Simulation summary

## ZrSSe in C2
DFT-LDA results
atomic volume: 23.0 Å3/atom

## columbite titanium dioxide, under uniaxial strain of -1% in the [010] direction
GFN1-xTB (tight binding) results
atomic volume: 9.1 Å3/atom
measured: unstrained TiO2 (P42/mnm): volume = 10.39 Å³/atom (diffraction)

## half-Heusler BiNiSc
r²SCAN results
atomic volume: 20.0 Å3/atom

## AgScF₄ in R3̄m
GGA-PBE results
atomic volume: 13.7 Å3/atom

## InSbSe3 in R3m, -0.75% biaxial strain in the (0001) plane
PBEsol+D3 results
atomic volume: 25.0 Å3/atom

## ordered Cd₀.₅Zn₀.₅S₀.₅Se₀.₅ in P3m1
r²SCAN results
atomic volume: 23.9 Å3/atom

## BiIn₂Au₃ in C2/m
PET-OMAD-S (machine-learned potential) results
atomic volume: 21.7 Å3/atom

## zinc oxide in P4₂/mnm
PBE+D3(BJ) results
atomic volume: 12.6 Å3/atom
measured: ZnO (P63mc): volume = 11.90 Å³/atom (298 K, diffraction)

## CdSnSe₂ in P3m1
PET-OMAD-S (machine-learned potential) results
atomic volume: 32.0 Å3/atom

## ordered Ta₀.₅Nb₀.₅P in C2/m
DFT-LDA results
atomic volume: 15.8 Å3/atom

## ordered Sn₀.₅Si₀.₅O₂ in Cmmm
GGA-PBEsol results
atomic volume: 10.0 Å3/atom

## RePtS₄ in P2/m
rev-vdW-DF2 results
atomic volume: 18.0 Å3/atom

## W3TaO8 in P2/m
r²SCAN results
atomic volume: 11.2 Å3/atom

## Ga₂NP in R3m, under uniaxial strain of -1.6% in the [0001] direction
GGA-PBEsol results
atomic volume: 15.4 Å3/atom

## ordered Zr₀.₂₅Ti₀.₇₅Si in Cmc2₁
PET-OMat-S (machine-learned potential) results
atomic volume: 15.7 Å3/atom

## Sn₂Fe₅MnGe₂ in Cm, under uniaxial strain of +3% in the [100] direction
MACE-MPA-0 (machine-learned potential) results
atomic volume: 15.3 Å3/atom